Computed values

According to PBEsol, UNi2 (P63/mmc) has an E_f of -0.22 eV/atom. In experiments on UNi2 (P63/mmc), the formation enthalpy is -113.7 kJ/mol (295 K, solution calorimetry in liquid aluminium). At the SevenNet-0 (machine-learned potential) level, Mg2Sc2Ag3 (R-3m) shows an E_f of -0.20 eV/atom. According to MACE-MPA-0 (machine-learned potential), LaGd3Cd12 (P-6m2) has an E_f of -0.30 eV/atom. According to rev-vdW-DF2, BiSbSe4 (P-1) has an E_f of -0.23 eV/atom. At the MACE-MPA-0 (machine-learned potential) level, SmNi4Sn2 intermetallic (I4/mcm) shows an E_f of -0.42 eV/atom. At the PBEsol level, Ta2GaC (R3m) shows an E_f of -0.58 eV/atom. At the LDA level, the barium copper oxide Ba2Cu3O5 (Cmmm) (remark: doubtful: it includes the strain energy of another functional's geometry) shows an E_f of -1.74 eV/atom. At the SevenNet-0 (machine-learned potential) level, an atomically thin sheet of PdNb2S4Se2 (C2/m) (layer count 1) (remark: doubtful: it includes the strain energy of another functional's geometry) shows an E_f of -0.75 eV/atom. According to PBEsol, double perovskite La2NiTiO6 has an E_f of -2.92 eV/atom. At the PBEsol level, MgAgCu2 (I-4m2) shows an E_f of -0.04 eV/atom. At the r2SCAN+rVV10 level, the cobalt palladium silicide Co2PdSi2 (P4/mbm) shows an E_f of -0.44 eV/atom. According to PBEsol, Fe4Pt3Cu2 intermetallic (C2/m) has an E_f of -0.08 eV/atom. At the BEEF-vdW level, the iridium bismuth selenide IrBiSe (P2_1/c) (remark: doubtful: it includes the strain energy of another functional's geometry) shows an E_f of -0.16 eV/atom. According to PET-MAD-S 1.6 (machine-learned potential), Cd4Zn4S3Se5 (P3m1) has an E_f of -0.82 eV/atom. According to PBEsol, the magnesium titanium carbide MgTi2C (R3m) has an E_f of -0.51 eV/atom. At the rVV10 level, the calcium cadmium iodide CaCdI4 (C2/m) shows an E_f of -1.44 eV/atom. According to MACE-MPA-0 (machine-learned potential), LaScTiIr2 intermetallic (I-4m2) has an E_f of -0.79 eV/atom. At the r²SCAN level, Y2AuAg3 intermetallic (P4mm) shows an E_f of -0.50 eV/atom. According to HSE06, MgLa3Ce3Sn intermetallic (P-4m2) (remark: doubtful: it includes the strain energy of another functional's geometry) has an E_f of -0.47 eV/atom. According to MACE-MPA-0 (machine-learned potential), NbMo2Pt intermetallic (Ama2) has an E_f of -0.25 eV/atom. According to HSE06, Nb2Ru intermetallic (P-3m1) (remark: doubtful: it includes the strain energy of another functional's geometry) has an E_f of -0.37 eV/atom. According to LDA, the barium copper oxide Ba2CuO3 (Immm) (remark: doubtful: it includes the strain energy of another functional's geometry) has an E_f of -2.33 eV/atom. According to r²SCAN, the lanthanum oxide La3O8 (P-31m) has an E_f of -1.55 eV/atom. According to PET-OMAD-S (machine-learned potential), Sn4SeS3 (P1) (remark: doubtful: it includes the strain energy of another functional's geometry) has an E_f of -0.47 eV/atom.